Simulation summary

## LiRh2Al [#225]
DFT (PBEsol) results
E_f: -0.62 eV per atom

## MnS [Cmc21]
PBEsol+U results
highest spin magnetic moment among all atomic sites: 4.360 μ_B
experimental value: MnS (α, Fm-3m): ordered moment 5 μB (for Mn, low temperature, neutron diffraction)

## CdBiS2I [#12], lattice parameters set to MgBiS2I values
HSE06 hybrid DFT results
calculated band gap: 2.39 eV

## SrCaBi2O6 [#146]
SevenNet-l3i5+D3(BJ) (machine-learned potential) results
C44: 43.91 GPa
maximum phonon frequency at Γ (simulation cell): 577.6 cm⁻¹
Poisson's ratio from the Hill-averaged bulk and shear moduli: 0.299
longitudinal sound velocity v_l (polycrystalline): 4.486 km/s
transverse sound velocity v_t of the polycrystalline aggregate: 2.402 km/s
Debye characteristic temperature from elastic data: 321.0 K

## NaCrTiS4 [#8], 2.5 GPa
PBEsol+DMFT results
largest long-lived d-shell local moment in the paramagnetic state: 2.925 μ_B
highest instantaneous on-site magnetic moment of the d electrons: 3.182 μ_B

## BaMgOS [#186]
PBEsol+D3(BJ) results
volume per atom: 21.7 Å3/atom

## MgScIrSi [#216]
r2SCAN meta-GGA results
lowest zone-center optical phonon frequency (negative if imaginary): 145.6 cm⁻¹
lattice thermal conductivity at 300 K, averaged over x, y and z: 3.617 W m⁻¹ K⁻¹
average lattice thermal conductivity of the isotopically pure crystal at 300 K: 3.649 W m⁻¹ K⁻¹

## CaGaIn5 [#123]
r2SCAN meta-GGA results
calculated band gap: 0.00 eV

## TlInRuH6 [#149]
MACE-MPA-0 (machine-learned potential) results
C44: 11.04 GPa
Poisson's ratio from the Hill-averaged bulk and shear moduli: 0.328
longitudinal sound velocity v_l (polycrystalline): 3.407 km/s
transverse sound velocity v_t of the polycrystalline aggregate: 1.723 km/s
Debye characteristic temperature from elastic data: 245.2 K

## Ti2VSi3 [Amm2], -0.8% biaxial strain in the (100) plane
r2SCAN meta-GGA results
electronic DOS in a window of about ±0.2 eV centered on the Fermi energy: 0.530 states/eV per atom
energy relative to the unstrained structure: 0.969 meV atom⁻¹
average in-plane normal stress (+ tensile, − compressive): -1.635 GPa

## YScSi [#129]
HSE06 hybrid DFT results
compression modulus: 82 GPa

## LiIn2SbTe2 [#119]
HSE06 hybrid DFT results
calculated lowest direct band-gap energy E_dir: 1.114 eV

## YSF [#62], -1% equibiaxial strain in (001)
DFT (PBEsol) results
volume per atom: 19.7 Å3/atom
experimental value: unstrained YSF (P63/mmc): volume 19.75 Å³/atom (diffraction)

## ordered AlP0.5Sb0.5 [#160]
r2SCAN meta-GGA results
calculated lowest direct band-gap energy E_dir: 0.952 eV

## Mo2Ru3Ni [#187], under +2.25% shear between [11-20] and [1-100]
HISS results
calculated band gap: 0.00 eV

## AuS2I [C2221]
rVV10 results
remark: doubtful: two programs disagree under rVV10
reciprocal of the direction-averaged inverse hole effective mass: 1.488 m0

## Nb3Ge [Pm-3m]
HSE06 hybrid DFT results
electronic DOS in a window of about ±0.2 eV centered on the Fermi energy: 0.881 states/eV per atom
⟨v_F⟩: 3.707 10⁵ m/s

## Nb2MnRu [Fm-3m]
HSE12 results
volume per atom: 14.9 Å3/atom

## Mg3HgS4 [P-43m]
DFT (PBEsol) results
compression modulus: 59 GPa

## Ba2H2O2ClBr [#156]
r2SCAN meta-GGA results
remark: without LO-TO splitting
highest phonon wavenumber at q = 0 (without LO–TO splitting): 3766 cm⁻¹

## ZnCd2C3N6 [#12], +1% equibiaxial strain in (010)
DD-RSH-CAM results
calculated band gap: 4.63 eV

## Cd3STe2 [#44], -2% equibiaxial strain in (001)
HSE06 hybrid DFT results
volume per atom: 31.3 Å3/atom

## Pb4ZnS4Te [Imm2]
HSE06 hybrid DFT results
CBM effective mass: 0.82 m0

## BaTeSe2 [#99], -1% equibiaxial strain in (001)
r2SCAN meta-GGA results
volume per atom: 31.3 Å3/atom